Ge3Si (Cm, monoclinic) was studied in PET-OMAD-S (machine-learned potential), where its volume equals 22.0 Å³/atom.
Within GGA-PBEsol, YScAl4N6 (Pm, monoclinic) is found to have a volume of 9.9 Å³/atom.
Within GGA-PBEsol, Ti2CoAuGe2 (Pmn2_1, orthorhombic) is found to have a volume of 14.7 Å³/atom.
Within GGA-PBE, CuAu-type NiPt is found to have a volume of 13.4 Å³/atom.
Nb3V2N5 (Amm2, orthorhombic) was studied in PET-OMAD-S (machine-learned potential), where its volume equals 9.8 Å³/atom.
AlGaSb2 (P-4m2, tetragonal) was studied in PBEsol+D3(BJ), where its volume equals 27.9 Å³/atom.
GaIn4Sb5 (Imm2, orthorhombic) was studied in r²SCAN, where its volume equals 33.9 Å³/atom.
Within GFN1-xTB (tight binding), GaAl2P3 (P3m1, trigonal) is found to have a volume of 21.8 Å³/atom.
Within GGA-PBEsol, Ru3Ni (Pmmm) is found to have a volume of 12.7 Å³/atom.
HfHgO3 (R32) was studied in MACE-MPA-0 (machine-learned potential), where its volume equals 15.5 Å³/atom.
β-lutetium disilicate was studied in MACE-MPA-0 (machine-learned potential), where its volume equals 12.7 Å³/atom. Experimentally, it has a volume of 12.51 Å³/atom (293 K, diffraction).
Within CHGNet 0.3.0 (machine-learned potential), silicon dioxide (SiO2) (I-4, tetragonal) is found to have a volume of 16.5 Å³/atom. When SiO2 (P3221) is measured, the volume is 13.03 Å³/atom (diffraction).
Within GGA-PBE, Ag2Cd (Immm, orthorhombic) is found to have a volume of 18.8 Å³/atom.
HfWC (P3m1, trigonal) was studied in r²SCAN, where its volume equals 14.0 Å³/atom.
Within revPBE+D3(BJ), AlGa3N2As2 (Fmm2, orthorhombic) is found to have a volume of 16.2 Å³/atom.
PbZrO3 (Amm2) was studied in LDA, where its volume equals 14.1 Å³/atom. Experimentally, it has a volume of 14.36 Å³/atom (diffraction).
Within GGA-PBEsol, CsRbSnI6 (F-43m, cubic) is found to have a volume of 42.4 Å³/atom.
Within SevenNet-l3i5 (machine-learned potential), BaSrCuO3 (Pmmn, orthorhombic) is found to have a volume of 16.3 Å³/atom.
Within GGA-PBEsol, TaNb7C2N2 (Pm, monoclinic) is found to have a volume of 13.6 Å³/atom.
Within rigid-ion Morse (force field), TiSn2GeO8 (P-1, triclinic) is found to have a volume of 10.9 Å³/atom.
Within GGA-PBE, BaSrTiPbO6 (Pmm2, orthorhombic) is found to have a volume of 14.7 Å³/atom.
Within AM05, HgIn2Te4 (I-42m) is found to have a volume of 35.2 Å³/atom. When HgIn2Te4 (I-4) is measured, the volume is 33.81 Å³/atom (diffraction).
SnGe3 (P3m1, trigonal) was studied in r²SCAN, where its volume equals 25.8 Å³/atom.
SrCaH4 (Pmc2_1, orthorhombic) was studied in GGA-PBEsol, where its volume equals 12.8 Å³/atom.